Simulation summary

Within r²SCAN, Pd4YSi2 in Pnma is found to have a G-modulus of 44 GPa and a Young's modulus of 119 GPa.

BiLa3O7 in Cmcm was studied in r²SCAN+rVV10, where its G-modulus equals 65 GPa and its Young's modulus equals 169 GPa.

SnPd2As in P21/c was studied in r²SCAN, where its G-modulus equals 26 GPa and its Young's modulus equals 73 GPa.

Within r²SCAN+rVV10, Sc7Ge2Te2 in Imm2 is found to have a G-modulus of 44 GPa and a Young's modulus of 111 GPa.

Within r²SCAN+rVV10, Ni3Te2 in P21/m is found to have a G-modulus of 36 GPa and a Young's modulus of 94 GPa.

Within r²SCAN+rVV10, La2PI2 in P-3m1 is found to have a G-modulus of 15 GPa and a Young's modulus of 38 GPa.

La3SnO in Pm-3m was studied in r²SCAN+rVV10, where its G-modulus equals 39 GPa and its Young's modulus equals 100 GPa.

ReAl31O48 in R3 was studied in r²SCAN, where its G-modulus equals 147 GPa and its Young's modulus equals 370 GPa.

Within r²SCAN+rVV10, GeSiS4 in I-4 is found to have a G-modulus of 20 GPa and a Young's modulus of 49 GPa.

Within r²SCAN, BiLa3O6 in I213 is found to have a G-modulus of 37 GPa and a Young's modulus of 99 GPa.

Within r²SCAN+rVV10, PtNiF6 in R-3 is found to have a G-modulus of 34 GPa and a Young's modulus of 86 GPa.

Ti6Si2B in P-62m was studied in PBEsol, where its G-modulus equals 109 GPa and its Young's modulus equals 266 GPa.

ScBaO3 in Pm-3m was studied in r²SCAN, where its G-modulus equals 50 GPa and its Young's modulus equals 133 GPa.

MoCr15Ca16O48 in P-1 was studied in r²SCAN+U, where its G-modulus equals 105 GPa and its Young's modulus equals 265 GPa.

Within r²SCAN+rVV10, Ag2Te2S in C2/m is found to have a G-modulus of 8 GPa and a Young's modulus of 23 GPa.

orthorhombic zinc monoantimonide was studied in r²SCAN+rVV10, where its G-modulus equals 36 GPa and its Young's modulus equals 89 GPa. Measurements on it find a shear modulus of 32.2 GPa (at 300 K, from ultrasonic elastic constants) and a Young's modulus of 80.6 GPa (single crystal, 300 K, Hill average of ultrasonic elastic constants).